Computed values

## Be2Zn2STe3 (Pmm2), at 1 GPa
HSE results
longest Te–neighbour distance in the first coordination sphere: 2.597 Å
relative volume change: -1.595 %

## monoclinic C<sub>7</sub>H<sub>3</sub>F<sub>2</sub>P (P2<sub>1</sub>/m, no. 11)
PBEsol0 results
calculated lowest direct band-gap energy E<sub>dir</sub>: 4.388 eV

## B1 aluminum nitride, uniaxial strain ∥ [110]: -3%
PET-MAD-S 1.6 (machine-learned potential) results
E<sub>strained</sub> − E<sub>unstrained</sub>: 12.42 meV/atom
uniaxial stress σ (positive in tension): -16.63 GPa

## orthorhombic ScAl<sub>4</sub>N<sub>5</sub> (Immm, no. 71), -2.4% (001) biaxial strain
r²SCAN results
longest Al–neighbour distance in the first coordination sphere: 2.092 Å
strain component in the direction normal to (001): 0.884 %

## cubic KLaTi<sub>2</sub>O<sub>6</sub> (Fm-3m, no. 225)
LDA+U results
G<sub>VRH</sub>: 119.3 GPa
E<sub>Hill</sub>: 299.7 GPa
energy relative to the Amm2 phase: 54.87 meV/atom
Poisson's ratio (Voigt–Reuss–Hill average): 0.256
polycrystalline longitudinal sound velocity: 8.261 km/s

## rhombohedral Ti<sub>2</sub>GaN (R-3m, no. 166)
HSE results
bulk modulus B: 175 GPa
lab value: Ti2GaN (P63/mmc): bulk modulus 189 GPa (powder, synchrotron XRD in a diamond anvil cell to 50 GPa)

## monoclinic molybdenum ditelluride (MoTe<sub>2</sub>) (P2<sub>1</sub>/m, no. 11), at p = 0.5 GPa
rev-vdW-DF2 results
mean atomic volume: 25.1 Å3/atom
lab value: MoTe2 (P63/mmc) at ambient pressure: volume 24.96 Å³/atom (diffraction)

## rhombohedral Ta<sub>2</sub>W<sub>3</sub>Mo<sub>2</sub> (R-3m, no. 166), -2% (0001) biaxial strain
HSE12s results
calculated band gap: 0.00 eV

## monoclinic C<sub>2</sub>H<sub>6</sub>Hg (P2<sub>1</sub>/c, no. 14), at p = 2 GPa
r2SCAN+D3(BJ) results
remark: doubtful
m<sub>h</sub>* (harmonic average over directions): 1.781 m₀

## cubic La<sub>3</sub>Pt<sub>3</sub>Bi<sub>4</sub> (I-43d, no. 220), +2% (001) biaxial strain
LAK results
mean density of states in a window of roughly ±0.4 eV centred on E<sub>F</sub>: 0.750 states/eV per atom

## monoclinic Ga<sub>5</sub>AlN<sub>2</sub>As<sub>4</sub> (Cm, no. 8), uniaxial strain ∥ [001]: +1.5%
MS-B86bl results
mean density of states in a window of roughly ±0.4 eV centred on E<sub>F</sub>: 0.031 states/eV per atom

## monoclinic ZrTi<sub>3</sub>O<sub>8</sub> (Pm, no. 6)
WC results
average electron effective mass: 3.84 m₀